DFT results

Task: estimate the DFT-PBEsol result for CaSnO3 (R3m).
Answer: atomic volume 13.3 Å^3/atom
In the lab, CaSnO3 (Pm-3m) shows a volume of 10.97 Å³/atom (diffraction).

Task: estimate the DFT-PBEsol result for Zr4CoIr3Sb4 (P-43m) (remark: doubtful).
Answer: harmonic average of the effective mass of holes over crystal directions 1.220 m_0

Task: estimate the DFT-r2SCAN result for Na2FeO4 (Cmcm) (biaxial ε_∥ = -1.6%, (001) plane).
Answer: maximum spin magnetic moment on a single atom 1.299 μB

Task: estimate the DFT-PBE result for ordered Ge1.5Si1.5N4 (C2) (biaxial ε_∥ = +1.2%, (010) plane).
Answer: calculated E_g (direct) 2.707 eV